First-principles data

Al₃As₂GaSb₂ in #35 by DFT (PBEsol) (remark: doubtful) -> electron effective mass 0.12 electron masses
4H-CSi, biaxially strained by -0.75% in the (0001) plane by DFT (PBE) (remark: without LO-TO splitting) -> highest zone-center phonon 902 cm⁻¹; vs measured: unstrained CSi (3-layer polytype, F-43m): highest zone-centre phonon 795 cm⁻¹ (Raman)
In4GaAl2P7 in R3m, at 0.5 GPa by GFN1-xTB (tight binding) -> volume 24 Å³ per atom
Ge₂Pt₃SiTi₃ in #119, biaxially strained by +3% in the (001) plane by DFT (PBE) -> lattice constant a 4.337 Å, lattice constant c 17.27 Å, density 9.220 g/cm³, mean distance to the nearest neighbour 2.594 Å, shortest distance from Ti to its first shell of neighbours 2.574 Å, longest distance from Ti to its first shell of neighbours 2.618 Å